DFT results

PET-OMAD-S (machine-learned potential) predicts that a tantalum atom occupying a niobium lattice site (site 4 of 4) in trigonal Nb₄Se₇Te (P3m1, no. 156) (1 out of 12) (remark: doubtful: it includes the strain energy of another functional's geometry) has a substitutional energy of 0.15 eV.
r²SCAN gives orthorhombic MoW₂O₉ (Cmmm, no. 65) a D_calc of 5.638 g/cm^3, an average nearest-neighbor distance of 1.898 angstrom, a length of lattice vector a of 7.383 angstrom, a b-axis lattice constant of 12.78 angstrom, a c-axis length of 3.795 angstrom and an average nearest-neighbor distance around W (CN = 6) of 1.900 angstrom.
r²SCAN predicts that MnSe2O6 (P21/c) has a maximum spin magnetic moment on a single atom of 2.819 μ_B.
In experiments on C (P63/mmc), the work function is 4.8 eV (film, 7 layers, Kelvin probe force microscopy in ultra-high vacuum). LAK gives a sheet of graphite (carbon) (P6₃/mmc, no. 194) (2L) (remark: doubtful) an electron work function of 4.27 eV.